compound & symmetry & case & method & remark & result & observed \\
\hline
Ge6SSe2Te3 & C2/m & at 3 GPa & DFT (PBE) & doubtful: the gap is so narrow that the bands may be crossed or inverted & computed band gap 0.14 eV & - \\
cubic rhenium trioxide & - & at 10 GPa & DFT (PBEsol) & - & length of lattice vector a 3.723 angstrom; mass density 7.535 g/cm³; nearest-neighbor distance averaged over all atoms 1.862 angstrom; minimum first-shell coordination distance d$_{min}$ of O 1.862 angstrom; d$_{max}$ from O to its first coordination shell 1.862 angstrom; ΔV/V$_{0}$ -3.514 % & ReO3 (Pm-3m) at ambient pressure: density 7.43 g/cm³; ReO3 (simple cubic, Pm-3m) at ambient pressure: a = 3.734 Å \\
Ge2As2Te5 & P-3m1 & +3% biaxial strain in the (0001) plane & rev-vdW-DF2 & - & length of lattice vector a 4.275 angstrom; lattice constant c 16.14 angstrom; mass density 6.066 g/cm³; nearest-neighbor distance averaged over all atoms 2.952 angstrom; minimum first-shell coordination distance d$_{min}$ of Te 2.892 angstrom; d$_{max}$ from Te to its first coordination shell 3.061 angstrom & unstrained Ge2As2Te5 (trigonal, P-3m1): a = 4.084, c = 17.01 Å, density 6.3 g/cm³ (X-ray density) \\
orthorhombic Co$_{2}$PtNi & No. 47 & - & DFT (LDA) & - & density of states N(E) averaged over approximately E$_{F}$ ± 0.2 eV 1.170 states/eV per atom; average band velocity magnitude at E$_{F}$ 2.785 10⁵ m/s; spin polarization near E$_{F}$ -64.23 %; largest atomic spin magnetic moment 1.618 μB & - \\
anti-CdI2-type tantalum hemicarbide & - & - & DFT (PBE) & - & volume 14.0 Å³/atom & volume 13.77 Å³/atom (293 K, diffraction) \\
beta-titanium & - & - & rSCAN & doubtful: the cell is unstable against strain in DFT & elastic constant C$_{11}$ 88.07 GPa; elastic constant C$_{12}$ 116.2 GPa; elastic constant C$_{44}$ 41.65 GPa & - \\
tetragonal Sr$_{2}$TiNbO$_{6}$ & No. 87 & - & MACE-MPA-0 (machine-learned potential) & - & volume 12.9 Å³/atom & - \\
HfAsI & P3m1 & - & PBE+D3(BJ) & - & formation enthalpy -0.82 eV per atom & - \\
trigonal CdF$_{2}$ (cadmium fluoride) & No. 152 & - & DFT (LDA) & - & electron band mass 0.33 m0 & CdF2 (Fm-3m): electron mass 0.4 m_e \\
orthorhombic RhIrO$_{4}$ & No. 65 & at 8 GPa & DFT (PBEsol) & - & d$_{max}$ from Ir to its first coordination shell 1.958 angstrom; ΔV/V$_{0}$ -2.708 % & - \\
orthorhombic SrGd$_{2}$AlP$_{3}$ & No. 64 & - & PBE+U & - & net magnetic moment μ 2.10 μB per atom & - \\
monoclinic Mo$_{2}$Ni$_{3}$Ag$_{3}$ & No. 6 & - & DFT (PBEsol) & - & formation enthalpy 0.37 eV per atom & - \\
rhombohedral As$_{4}$S$_{3}$Te$_{3}$ & No. 160 & - & PBE+D3(BJ) & doubtful: the gap is so narrow that the bands may be inverted & orientationally averaged effective hole mass (harmonic average) 0.184 m0 & - \\
trigonal Na$_{2}$BaMgP$_{2}$O$_{8}$ & No. 147 & -0.75% biaxial strain in the (0001) plane & rSCAN & - & computed minimum direct energy gap 6.071 eV & - \\
monoclinic Ni$_{4}$GeSi$_{3}$ & No. 6 & - & DFT (PBE) & - & formation enthalpy -0.45 eV per atom & - \\
tetragonal lead titanate & - & +3.6% uniaxial strain along [001] & DFT (PBE) & - & ⟨ε$_{⊥}$⟩ -0.616 % & - \\